Calculations on P_S in Be2SSe [P-4m2, #115] (1 in 16) with DFT-HSE06 yield a calculated largest energy gap near the Fermi level of 2.261 eV, a calculated occupied-unoccupied gap of 0.766 eV, a net spin magnetic moment per cell of 1 Bohr magnetons and a highest spin moment of any atom of 0.312 Bohr magnetons. Calculations on the (110) SrSnO3 surface [Cmcm, #63] (9.2 Å film) with DFT-HSE06 yield an E_vac − E_VBM of 5.89 eV. Experiment gives SrSnO3 (Pnma) an ionisation energy of 7.923 eV (film, 11 nm, in situ UPS). With BEEF-vdW, we obtain for the (100) surface of Ti5Si [Cmmm] (3.9 Å film) (remark: doubtful: it includes the strain energy of another functional's geometry) a surface energy γ of 1.74 J/m2. Calculations on the (0001) ScPd2In2 surface [P-3m1, #164] (16.4 Å film) with PET-OMAD-S (machine-learned potential) yield a surface energy γ of 1.11 J/m2. With DFT-PBEsol, we obtain for the (11-20) Ba4IrCuZn2 surface [P-6m2, #187] (6.6 Å film) a D(E) averaged from about 0.2 eV below to about 0.2 eV above EF of 0.864 states/eV per atom. Calculations on Ag2PbSnCl6 [R3, #146] with DD-r²SCANH yield a calculated largest energy gap near the Fermi level of 4.908 eV and a calculated occupied-unoccupied gap of 4.908 eV. Calculations on As substituting for S in Cu2InBS4 [I-4] (1 in 20) with DFT-PBEsol (remark: doubtful: the moment doesn't fit the electron count, so bands are partly filled on this k-mesh) yield a net spin magnetic moment per cell of 0.810 Bohr magnetons and a highest spin moment of any atom of 0.101 Bohr magnetons. With DFT-PBEsol, we obtain for the (11-20) AuCuSn2 surface [R-3, #148] (3.7 Å film) a calculated VBM–CBM gap of 0.00 eV.